{"compound": "K2TaNbO6", "space_group": "Imm2, No. 44", "system": "-1% (010) biaxial strain", "method": "r²SCAN", "remark": "doubtful: two programs disagree under PBEsol", "average in-plane stress (tensile positive) [GPa]": -1.998}
{"compound": "Cu2Hg2In2TeS5", "space_group": "P1, No. 1", "method": "MACE-MPA-0 (machine-learned potential)", "heat of formation [eV/atom]": -0.34}
{"compound": "SnHf3CGe3", "space_group": "P3m1, No. 156", "method": "PBEsol", "remark": "doubtful: it relaxed to a cell whose proportions differ from the given one's by over 8%; without LO-TO splitting", "top zone-centre optical mode [cm-1]": 611}
{"compound": "ScZn2SbSO5", "space_group": "P1", "method": "r²SCAN", "lowest optical phonon frequency at Γ (imaginary shown as negative) [cm-1]": 90.16, "mean high-frequency relative permittivity": 4.962, "long-wavelength index of refraction (isotropic average)": 2.228}
{"compound": "Al5C3N", "space_group": "P63mc", "system": "-0.5% uniaxial strain along [11-20]", "method": "r²SCAN", "unit-cell parameter a [angstrom]": 3.289, "length of lattice vector c [angstrom]": 21.70, "theoretical density [g cm⁻³]": 3.032, "mean nearest-neighbour distance [angstrom]": 1.921, "minimum first-shell distance around C [angstrom]": 1.887, "longest C–X distance (X = first-shell neighbor) [angstrom]": 2.185, "observed": "unstrained Al5C3N (E9_4, P63mc): a = 3.28, c = 21.55 Å; unstrained Al5C3N (P63mc): density = 3.039 g/cm³ (X-ray density, X-ray diffraction)"}
{"compound": "Ba6AlGaO10", "space_group": "I-42m, No. 121", "method": "SCAN", "DOS within ~0.4 eV of E_F [states/eV per atom]": 0.898}
{"compound": "MgTiAg4", "space_group": "Cmmm, No. 65", "method": "PBEsol", "cell volume per atom [A^3/atom]": 16.7}
{"compound": "Ga2TeSe", "space_group": "P-6m2, No. 187", "system": "uniaxial [11-20] strain of +1.2%", "method": "vdW-DF2", "lowest optical phonon frequency at Γ (imaginary shown as negative) [cm-1]": 10.57}
{"compound": "MgP", "space_group": "I4/mmm, No. 139", "method": "r²SCAN", "cell volume per atom [A^3/atom]": 24.1}
{"compound": "MgBeGe2P4", "space_group": "I-4, No. 82", "system": "-1.2% (001) biaxial strain", "method": "r2SCANh", "cell volume per atom [A^3/atom]": 19.4}
{"compound": "WV2Ru5", "space_group": "Fmm2, No. 42", "method": "r²SCAN", "λ": 0.889, "electron mean free path λ (300 K) [nm]": 2.411}
{"compound": "Sr2PtCoSi2", "space_group": "P-4m2, No. 115", "method": "r2SCAN+rVV10", "heat of formation [eV/atom]": -0.61}
{"compound": "TiVGe", "space_group": "I4/mmm, No. 139", "system": "uniaxial [100] strain of +0.5%", "method": "PBEsol", "remark": "without LO-TO splitting", "top zone-centre optical mode [cm-1]": 327}
{"compound": "BaSrCdB2O6", "space_group": "Cm, No. 8", "method": "r²SCAN", "highest Γ-point phonon frequency of the simulation cell [cm-1]": 1250, "excess enthalpy over a mechanical mixture of C2/m Ba2CdB2O6 and C2/m Sr2CdB2O6 [meV per atom]": 9.280}
{"compound": "LiZrPdGa", "space_group": "F-43m", "method": "PET-OMAD-S (machine-learned potential)", "isotropic aggregate V_P [km/s]": 4.882, "transverse acoustic velocity v_T in polycrystalline form [km/s]": 2.459, "Debye temperature (elastic) [K]": 329.7}
{"compound": "Pb3ZnSe4", "space_group": "Amm2, No. 38", "method": "r²SCAN", "cell volume per atom [A^3/atom]": 28.4}
{"compound": "Zn2Al3GaO8", "space_group": "R-3m, No. 166", "method": "HSE06+BSE", "BSE refractive index at 589 nm": 1.882}
{"compound": "Pt2NiSi6", "space_group": "P-3m1, No. 164", "method": "SevenNet-l3i5 (machine-learned potential)", "cell volume per atom [A^3/atom]": 15.2}
{"compound": "HfTiGe2C4", "space_group": "P3m1, No. 156", "method": "PBEsol", "remark": "without LO-TO splitting", "top zone-centre optical mode [cm-1]": 742}
{"compound": "Au4SnSiBi4", "space_group": "Pm, No. 6", "system": "+1.5% (001) biaxial strain", "method": "PBEsol", "remark": "doubtful", "strain energy per atom [meV per atom]": 1.947}
{"compound": "NbVFe", "space_group": "Imma, No. 74", "system": "+2.4% (010) biaxial strain", "method": "PBEsol+SOC", "magnetic moment [μB/atom]": 0.29}
{"compound": "Ti3FeRh2", "space_group": "P4/mmm, No. 123", "method": "PBEsol", "cell volume per atom [A^3/atom]": 13.8}
{"compound": "B2Al2PAs3", "space_group": "Cm, No. 8", "method": "mTASK", "remark": "doubtful", "CBM effective mass [m₀]": 0.25}
{"compound": "GaAl5SbAs5", "space_group": "P3m1, No. 156", "system": "-3% (0001) biaxial strain", "method": "SevenNet-0 (machine-learned potential)", "lowest optical phonon frequency at Γ (imaginary shown as negative) [cm-1]": 34.32}
{"compound": "Cs2AgCl", "space_group": "P4/mmm, No. 123", "method": "PBEsol", "remark": "without LO-TO splitting", "top zone-centre optical mode [cm-1]": 107}
{"compound": "BaCa2MgSi2O8", "space_group": "P-3, No. 147", "method": "HSE06", "unit-cell parameter a [angstrom]": 5.432, "length of lattice vector c [angstrom]": 6.804, "theoretical density [g cm⁻³]": 4.068, "mean nearest-neighbour distance [angstrom]": 1.831, "observed": "a = 5.427, c = 6.795 Å (diffraction)"}
{"compound": "AuNi2Sn", "space_group": "P4/mmm, No. 123", "method": "r²SCAN", "basal-plane resistivity scaling figure of merit (ρ_0λ) [10⁻¹⁶ Ω m²]": 10.42, "ρλ along the c-axis [10⁻¹⁶ Ω m²]": 16.63}
{"compound": "Na", "space_group": "Im-3m", "system": "-2.25% biaxial strain in the (111) plane, other dimensions held", "method": "rVV10", "basal-plane resistivity scaling figure of merit (ρ_0λ) [10⁻¹⁶ Ω m²]": 13.11, "ρλ along the c-axis [10⁻¹⁶ Ω m²]": 13.13, "strain energy per atom [meV per atom]": 3.728, "average in-plane stress (tensile positive) [GPa]": -0.479}
{"compound": "CaZrN2", "space_group": "R-3m", "system": "-0.5% biaxial strain in the (0001) plane", "method": "PBEsol on HSE06 bands with spin–orbit coupling", "orientation-averaged electron mobility at room temperature [cm²/(V s)]": 337.5, "average in-plane electron mobility at room temperature (strain plane) [cm²/(V s)]": 345.4, "electron mobility perpendicular to the strained plane at room temperature [cm²/(V s)]": 321.7, "orientation-averaged mobility of holes at room temperature [cm²/(V s)]": 166.1, "mean in-plane hole mobility at room temperature (plane of strain) [cm²/(V s)]": 198.6, "μ_h (300 K, perpendicular to the strained plane) [cm²/(V s)]": 101.2}
{"compound": "LiAg2Si", "space_group": "Fm-3m, No. 225", "method": "MS1", "DOS within ~0.2 eV of E_F [states/eV per atom]": 0.228, "⟨v_F⟩ [10⁵ m/s]": 11.60}
{"compound": "hexagonal NbB2", "method": "mBEEF", "heat of formation [eV/atom]": -0.69, "observed": "formation enthalpy = -60 kcal/mol (298 K)"}
{"compound": "LiTl4F5", "space_group": "I4/m, No. 87", "method": "r²SCAN", "heat of formation [eV/atom]": -2.13}